HISS predicts that tetragonal InTe (+2.4% uniaxial strain parallel to [001]) has a computed band gap of 0.43 eV. Experiment gives unstrained InTe (I4/mcm) a band gap of 0.22 eV (polycrystal, optical absorption). HSE06 predicts that Mg3CdS2Te2 (space group R3m) has a computed band gap of 1.58 eV.